First-principles data

According to r²SCAN, YSc2In2N5 (R-3m) has a calculated bandgap energy of 1.70 eV.

Experimentally, ZrNi2Sn (Fm-3m) has a band gap of 0 eV (Heusler, a metal, no gap). At the HISS level, full-Heusler ZrNi2Sn shows a calculated bandgap energy of 0.00 eV.

According to evGW@r²SCAN, NaN3 (C2/m) has a calculated bandgap energy of 8.67 eV.

Experiment gives InP (P63mc) a band gap of 1.42 eV (nanostructure, 300 K, photoluminescence). According to LMBJ, WZ InP (biaxially strained by -0.8% in the (11-20) plane) has a calculated bandgap energy of 1.63 eV.

According to r²SCAN, LiTlMoF6 (P312) has a calculated bandgap energy of 0.00 eV.

According to HSE, BeCdGeSO3 (P1) has a calculated bandgap energy of 3.36 eV.

According to RS-DDH, LuSbI6 (C2) (biaxially strained by +1% in the (001) plane) has a calculated bandgap energy of 3.47 eV.

Measurements on WTe2 (Pmn21) find a band gap of 0.07 eV (nanostructure, 1 layer, micro-focus laser ARPES at 30-40 K). According to HSE, WTe2 (R3m) has a calculated bandgap energy of 1.37 eV.

At the HSEsol level, Ga3PAsN (Imm2) shows a calculated bandgap energy of 0.58 eV.

At the HSE level, AlNbO4 (P2/c) shows a calculated bandgap energy of 4.76 eV.

At the r²SCAN-L level, NbGe (P213) shows a calculated bandgap energy of 0.00 eV.

According to HSE, Ca4H6BrCl (C2/m) (biaxially strained by +1.5% in the (010) plane) has a calculated bandgap energy of 2.53 eV.

According to HSE, LiLuNiSn (F-43m) (biaxially strained by +2% in the (001) plane) has a calculated bandgap energy of 0.42 eV.

According to r²SCAN+SOC, ScPtPd2 (P4/mmm) (external pressure of 5 GPa) has a calculated bandgap energy of 0.00 eV.

According to r²SCAN, Hf2Ta3VC6 (P3m1) has a calculated bandgap energy of 0.00 eV.

According to HSE, MgHgZn2Te3Se (Cm) has a calculated bandgap energy of 1.70 eV.

According to HSE, K2Ag2ThS4 (C2/m) (uniaxially strained by +0.8% along [100]) has a calculated bandgap energy of 2.44 eV.

At the r²SCAN+D3(BJ) level, La2Hf2O5Se2 (I4/mmm) shows a calculated bandgap energy of 2.24 eV.

At the SOGGA level, HfTiNbSn (P4mm) shows a calculated bandgap energy of 0.00 eV.

According to LDA (VWN), CsPb2F5 (I4/mmm) (uniaxially strained by -0.8% along [100]) has a calculated bandgap energy of 3.54 eV.

At the DD-PBE0+SOC level, AlSnO3 (P-31m) shows a calculated bandgap energy of 4.30 eV.

At the HISS+SOC level, Cd4Zn2Se5Te (P3m1) (external pressure of 0.5 GPa) shows a calculated bandgap energy of 0.78 eV.

According to HSE, PtCu2Al2 (P3m1) has a calculated bandgap energy of 0.00 eV.

According to PBE0, Ti2Pt2GeSi (R3m) has a calculated bandgap energy of 2.35 eV.